compound	space group	system	observed	method	result
orthorhombic CaHf4N6	Cmcm, orthorhombic	-	-	PBE0	static dielectric constant 33.6
LuCrO4	I41/amd	-	-	r²SCAN+U	formation energy -2.75 eV/atom
monoclinic AgZnGaSe3	Cm, monoclinic	-	-	Boltzmann equation in r²SCAN+rVV10	share of the lattice thermal conductivity that is tunnelling between modes at 300 K by the Boltzmann equation in r2SCAN 6.00 %; ratio of the best direction's lattice thermal conductivity to the worst's at 300 K by the Boltzmann equation in r2SCAN 1.59; lattice thermal conductivity in its worst direction at 300 K by the Boltzmann equation in r2SCAN 1.47 W/(m K); mean width of the phonons, as a share of their frequency, at 300 K by the Boltzmann equation in r2SCAN 3.40 %; mean lattice thermal conductivity in r2SCAN with dispersion forces at 300 K 1.84 W/(m K)
MgFeBr4	P-1	temperature: 300	-	r²SCAN+U+rVV10	share of the heat-carrying phonons' scattering that is by four-phonon collisions at 300 K by the Boltzmann equation in r2SCAN+U 7.6 %; free path beyond which half of the heat is carried at 300 K by the Boltzmann equation in r2SCAN+U 13.1 nm
zincblende boron monophosphide	F-43m, cubic	(110)-oriented surface	-	r²SCAN	surface energy 2.10 J/m2
orthorhombic Ba2Rh2Sn	Immm, orthorhombic	-	-	r²SCAN+rVV10	bulk modulus 56 GPa
tetragonal ScHfSb	P4/nmm, tetragonal	-	-	r²SCAN	formation energy -0.76 eV/atom
tetragonal distrontium zinc disilicate	P-421m, tetragonal	-	-	r²SCAN0	volume 13.6 Å³/atom
rhombohedral CdInPS	R3m, rhombohedral	(11-20)-oriented surface	-	r²SCAN	ionization energy 5.76 eV
Hf5GaSn3	P63/mcm	-	-	PBEsol	bulk modulus 126 GPa
trigonal MgSc2S3	P-3m1, trigonal	-	-	r²SCAN	density 3.28 g/cm³; energy above competing phases 23 meV/atom; states at Fermi level 0.35 per eV per atom
L12 TaRh3	-	(111)-oriented surface	-	r²SCAN	work function 4.94 eV
CdI2-type palladium ditelluride	-	-	-	r²SCAN+rVV10	free path beyond which half of the heat is carried at 300 K by the Boltzmann equation in r2SCAN 22.4 nm; share of the heat-carrying phonons' scattering that is by four-phonon collisions at 300 K by the Boltzmann equation in r2SCAN 12.3 %
ZnSc2Se4 spinel	-	start: HSE06	band gap = 1.33 eV (powder, band-to-band photoluminescence peak)	G0W0 from HSE06 with spin-orbit coupling	computed band gap 1.57 eV
Ca2BiScO6	P21/c	-	-	AMSET without the carriers' screening of phonons (r²SCAN's bands fitted to HSE06's, with spin-orbit coupling)	share of polar phonons in the pure crystal's scattering of electrons at 900 K 98 %; ratio of the best axis's peak power factor with electrons at 900 K by AMSET to the worst axis's at that doping 1.2; peak power factor with electrons at 900 K by AMSET along the best axis 3.9 μW/(cm K²); conductivity with 10¹⁹ electrons per cm³ at 900 K by AMSET 4 S/cm; mobility with 10¹⁹ electrons per cm³ at 900 K by AMSET 3 cm²/(V s)
cubic CaYAl4	F-43m, cubic	-	-	r²SCAN	density 3.19 g/cm³; energy above competing phases 17 meV/atom; cohesive energy 3.89 eV/atom; states at Fermi level 0.50 per eV per atom